Calculated properties

Crystal & Space group & System & expt. & Method & Remark & Result \\
\hline
Hf2NiCu & Amm2 & -0.5% biaxial strain in the (001) plane & - & PBE & - & N(E) within ~0.2 eV of E$_{F}$ 0.976 states/eV per atom; average band velocity magnitude at E$_{F}$ 2.182 10⁵ m/s; E(ε) − E(0) -0.200 meV per atom; mean in-plane stress (negative in compression) -1.135 GPa \\
HfWO$_{5}$ & Pmc2$_{1}$, No. 26 & on the lattice of TiWO5 & - & r²SCAN & - & average electron effective mass 0.99 m0 \\
ordered Hf$_{0.25}$Zr$_{0.75}$N & Pm$\bar{3}$m, No. 221 & - & - & PBEsol & - & Poisson's ratio (Voigt–Reuss–Hill average) 0.251; v$_{L}$ (polycrystal) 7.410 km/s; speed of sound (shear waves, polycrystal) 4.275 km/s; Debye temperature from elastic wave velocities 622.8 K \\
NaCl-type calcium selenide & - & at 0.5 GPa & CaSe (NaCl structure, Fm-3m) at ambient pressure: band gap = 3.85 eV (2 K, indirect, X-Gamma) & PW91 & - & theoretical electronic band gap 2.08 eV \\
ordered TaS$_{0.5}$Se$_{1.5}$ & P3m1, No. 156 & - & - & PBE+D3(BJ) & - & heat of formation -0.90 eV/atom \\
Gd$_{2}$AuGa$_{6}$Si$_{4}$ & R$\bar{3}$m, No. 166 & - & - & PBE+U & - & heat of formation -0.27 eV/atom \\
ThCr2Si2-type YIr$_{2}$Si$_{2}$ & - & at 9 GPa & YIr2Si2 (P4/nmm) at ambient pressure: band gap = 0 eV (a metal, no gap) & LDA & - & theoretical electronic band gap 0.00 eV \\
FeIr$_{2}$Sn$_{3}$ & Cmmm, No. 65 & - & - & PBE & without LO-TO splitting & highest-frequency Γ mode without LO–TO splitting 217 cm⁻¹ \\
Li$_{2}$ZrWO$_{6}$ & P4/m, No. 83 & - & - & PBE & doubtful & average electron effective mass 0.65 m0 \\
InAlSe$_{3}$ & P6$_{3}$/mmc, No. 194 & on the lattice of YAlSe3 & - & PBEsol & - & mean NN distance 2.585 Å; mean distance between the indium site and the 6 closest atoms 2.835 Å \\
Co$_{2}$NiCu$_{2}$ & Immm, No. 71 & - & - & TPSS & - & magnetic moment 0.70 Bohr magnetons per atom \\
Zr$_{2}$SnPtS$_{8}$ & C2/m, No. 12 & - & - & revPBE & doubtful: it includes the strain energy of another functional's geometry & ΔE relative to the C2/m ordered structure (67% unlike pairs) -0.095 meV per atom \\